{"formula": "double perovskite Ba2MgUO6", "xc": "r2SCAN", "theoretical VBM–CBM gap [eV]": 2.31}
{"formula": "LiCu15Ga16Te16S16", "sg": "P1, triclinic", "xc": "r²SCANh", "theoretical VBM–CBM gap [eV]": 1.67}
{"formula": "beta-gallia", "xc": "HSE06", "theoretical VBM–CBM gap [eV]": 4.17, "measured": "band gap = 4.9 eV (bulk)"}
{"formula": "clinopyroxene CaZnGe2O6", "xc": "HSE06", "theoretical VBM–CBM gap [eV]": 4.45}
{"formula": "CuAu-ordered InGaSb2", "case": "start: HSE06", "xc": "GW (G₀W₀@HSE06)", "theoretical VBM–CBM gap [eV]": 0.49, "measured": "Ga0.5In0.5Sb (alloy, F-43m): band gap = 0.34 eV"}
{"formula": "RbSbF5", "sg": "P1, triclinic", "xc": "DD-r²SCANH with spin-orbit coupling", "theoretical VBM–CBM gap [eV]": 7.61}
{"formula": "Dy2Te4SO14", "sg": "P-1", "xc": "HSE06+D3", "remark": "4f levels left out", "theoretical VBM–CBM gap [eV]": 4.90}
{"formula": "Bi3InS6", "sg": "P21/m", "xc": "HSE06", "theoretical VBM–CBM gap [eV]": 1.84}
{"formula": "TiAl31Bi16Sb16", "sg": "C2, monoclinic", "xc": "HSEsol", "theoretical VBM–CBM gap [eV]": 1.29}
{"formula": "silver hexafluorophosphate", "sg": "Fm-3m, cubic", "xc": "HSE06", "theoretical VBM–CBM gap [eV]": 5.43}
{"formula": "TlBrCl", "sg": "Fmm2", "xc": "G0W0 with spin-orbit coupling", "theoretical VBM–CBM gap [eV]": 3.77}
{"formula": "CsNa6Au2", "sg": "P4/mmm, tetragonal", "xc": "r²SCAN+rVV10", "theoretical VBM–CBM gap [eV]": 0.00}
{"formula": "TlIn7(AsF6)8", "sg": "R-3, rhombohedral", "xc": "HSE06", "theoretical VBM–CBM gap [eV]": 4.74}
{"formula": "copper gallium oxide", "sg": "Pna2_1, orthorhombic", "xc": "r²SCAN+rVV10", "theoretical VBM–CBM gap [eV]": 0.44, "measured": "band gap = 1.47 eV (powder, diffuse reflectance absorption edge)"}
{"formula": "SnSb4Se8", "sg": "F-43m", "xc": "r²SCAN+rVV10", "theoretical VBM–CBM gap [eV]": 0.59}
{"formula": "BiNbO4", "sg": "Pnna", "xc": "an optimally tuned hybrid with spin-orbit coupling", "theoretical VBM–CBM gap [eV]": 4.49, "measured": "band gap = 3.08 eV (powder, diffuse reflectance)"}
{"formula": "CsGeTaS5", "sg": "P-1, triclinic", "xc": "HSE06", "theoretical VBM–CBM gap [eV]": 1.84, "measured": "CsGeTaS5 (triclinic): band gap = 1.99 eV"}
{"formula": "HfSnO4", "sg": "Cmmm, orthorhombic", "xc": "HSE06", "theoretical VBM–CBM gap [eV]": 4.17}
{"formula": "YIG", "sg": "Ia-3d, cubic", "xc": "HSE06", "theoretical VBM–CBM gap [eV]": 3.21, "measured": "band gap = 2.8 eV"}
{"formula": "RbCu2Se2", "sg": "I4/mmm, tetragonal", "xc": "r²SCAN+rVV10", "theoretical VBM–CBM gap [eV]": 0.00}
{"formula": "Sillén-type BaBiO2Br", "xc": "r²SCAN+rVV10", "theoretical VBM–CBM gap [eV]": 3.59}
{"formula": "Nd3HoZr4O14", "sg": "R-3m, rhombohedral", "xc": "HSE06", "remark": "4f levels left out", "theoretical VBM–CBM gap [eV]": 4.88}
{"formula": "TiSnS2", "sg": "R-3m, rhombohedral", "xc": "HSE06", "theoretical VBM–CBM gap [eV]": 0.00}
{"formula": "Y3Fe2Ge7", "sg": "C2/m, monoclinic", "xc": "r2SCAN", "theoretical VBM–CBM gap [eV]": 0.00}